DFT results

According to r²SCAN, CsCr5Te8 (space group C2/m) (at 0.5 GPa) has a magnetic moment of 1.07 μB/atom. At the r²SCAN level, Mn$_{4}$Ru$_{8}$SbAs$_{3}$ (space group Pm$\bar{3}$m) shows a magnetic moment of 1.00 μB/atom. According to PBEsol, Hf3VCo4 (space group P4/mmm) has a magnetic moment of 0.52 μB/atom. According to r²SCAN, Lu$_{2}$MnIr$_{4}$As$_{3}$ (space group P$\bar{4}$m2) (remark: not the ground state) has a magnetic moment of 0.36 μB/atom. According to PBEsol, Ni$_{3}$In (space group P6$_{3}$/mmc) (-1.6% uniaxial strain along [0001]) has a magnetic moment of 0.12 μB/atom. At the rMS-RPBEl level, Co$_{2}$Mg$_{3}$ (space group P$\bar{3}$m1) shows a magnetic moment of 0.58 μB/atom. At the HSE06 level, Sc$_{5}$Co$_{4}$Sb (space group P4/mmm) (spins alternating (110) planes) shows a magnetic moment of 0.00 μB/atom. At the HSE06 level, Ni$_{2}$Mo$_{3}$O$_{8}$ (space group P6$_{3}$mc) (+2% biaxial strain in the (0001) plane) (remark: doubtful: a label or description may not fit the structure that was computed) shows a magnetic moment of 0.31 μB/atom. At the r²SCAN+rVV10 level, Cu$_{2}$MnHfS$_{4}$ (space group I$\bar{4}$2m) (+2% biaxial strain in the (010) plane, other dimensions held) shows a magnetic moment of 0.00 μB/atom. At the optB88-vdW level, Zr2CoAs2 (space group P63/mmc) shows a magnetic moment of 0.10 μB/atom. According to PBEsol, NiCr$_{2}$SnO$_{6}$ (space group R3) (+1.5% biaxial strain in the (11-20) plane, other dimensions held) has a magnetic moment of 0.40 μB/atom. According to r²SCAN, PtNi$_{6}$Au (space group P4/mmm) (-2.25% biaxial strain in the (001) plane) has a magnetic moment of 0.59 μB/atom. According to BEEF-vdW, Hf2MoCo6Al3 (space group P4/mmm) has a magnetic moment of 0.38 μB/atom. According to TM, MnMoF$_{6}$ (space group P6$_{3}$/mmc) has a magnetic moment of 0.86 μB/atom. According to r²SCAN+rVV10, Ti$_{2}$TaMoSe$_{8}$ (space group Cm) has a magnetic moment of 0.09 μB/atom. According to BEEF-vdW, FePt6Cu (space group I4/mmm) has a magnetic moment of 0.00 μB/atom. As measured, FePt6Cu (alloy, Pm-3m) has a saturation moment per atom of 0.5125 μB (5 K, SQUID magnetization at 5 T). At the rVV10 level, C$_{8}$H$_{12}$Cl$_{4}$N$_{4}$O$_{2}$V$_{2}$ (space group P$\bar{1}$) (at 0.5 GPa) shows a magnetic moment of 0.06 μB/atom. At the PBEsol+SOC level, RuMn (space group P4/mmm) shows a magnetic moment of 0.00 μB/atom. According to WC, CsCl-type CoSi (space group Pm$\bar{3}$m) (spins alternating (110) planes) has a magnetic moment of 0.00 μB/atom. At the HSE06 level, VOCl2 (space group C2/m) shows a magnetic moment of 0.25 μB/atom. At the MS0 level, YZrCo2 (space group P4/mmm) (remark: doubtful) shows a magnetic moment of 0.38 μB/atom. According to r²SCAN, MgMnSn (space group P4/nmm) (spins alternating (001) planes) has a magnetic moment of 0.00 μB/atom. At the PBEsol level, LiSmPd2P2 (space group P-3m1) (on the lattice of LiSmCu2P2) shows a magnetic moment of 0.92 μB/atom. According to SOGGA, MoCo$_{5}$PtAl (space group Amm2) has a magnetic moment of 0.44 μB/atom.